Calculated properties

crystal	space group	system	method	remark	result	experiment
monoclinic TiGe2O6	C2, No. 5	(001)-oriented surface, d_slab = 5.8 Å	LDA	-	E_vac − E_CBM 5.3 eV	-
SnSe2	-	Bi_Sn defect in a sheet, doped with 14.3% bismuth	r²SCAN	-	ionization potential 6.2 eV	-
Ru5Rh2	C2/m	-	PBEsol	without LO-TO splitting	ω_max(Γ) 224 1/cm	-
FeCo2Ni3	C2/m	(100) surface, 4.0 Å film	MEAM (force field)	-	surface energy 1.7 J/m^2	-
tetragonal LiRuGa4	P4/mmm, No. 123	V_Ga[0] defect, supercell size: 24 atoms, reference: pure elements	PBE	-	ΔEf 1.3 eV	-
monoclinic Ge3Si7C2	Cm, No. 8	-	GFN1-xTB (tight binding)	-	average DOS within approximately ±0.4 eV of the Fermi level 0.117 states/eV per atom; Hill-averaged shear modulus GH 51.08 GPa; E_VRH 131.1 GPa; Hill-averaged Poisson ratio 0.283; Vickers hardness (empirical model) 7.713 GPa; longitudinal sound velocity vl (polycrystalline) 7.149 km/s	-
fluorite-type Al2Cu	Fm-3m	(110) surface, 16.4 Å film	r²SCAN	-	E_vac − EF 4.6 eV	-
orthorhombic WRuO4	Cmmm, No. 65	(100)-oriented surface, d_slab = 6.8 Å	RPBE	doubtful: it includes the strain energy of another functional's geometry	surface energy 0.8 J/m^2	-
cubic TaNbCr4	F-43m, No. 216	Ti_Ta defect, 1-in-4 replacement	PBEsol	-	average DOS within approximately ±0.4 eV of the Fermi level 0.906 states/eV per atom	-
tetragonal RhO2	P42/mnm, No. 136	(100)-oriented surface, d_slab = 11.2 Å	PBE	-	E_vac − EF 6.4 eV	-
orthorhombic PbSn3O4	Pmm2, No. 25	2D slab, 2-layer stack	r2SCAN+rVV10	doubtful	E_vac − E_CBM 3.9 eV	-
β-FeB	Pnma	-	PBEsol	-	net magnetization 0.6 μB/atom	net moment = 0.55 μB/atom (from magnetic isotherms, on a polycrystal)
Zr2Si3Ge	Pm	-	r²SCAN	-	average DOS within approximately ±0.4 eV of the Fermi level 0.231 states/eV per atom	-
monoclinic ZrO2	C2/m, No. 12	-	HSE06@PBE	-	calculated largest gap near EF 6.281 eV; calculated HOMO-LUMO gap 6.281 eV	ZrO2 (phase not stated): band gap = 5.8 eV (indirect)
trigonal InGaAlAs3	P3m1, No. 156	(11-20)-oriented surface, d_slab = 8.2 Å	PBEsol	-	E_vac − E_CBM 4.1 eV	-
In3GaAl2P6	P3m1	neutral P vacancy (site 3 of 6), 36-atom cell, from the pure elements	PBE	doubtful: it includes the strain energy of another functional's geometry	ΔEf 1.9 eV	-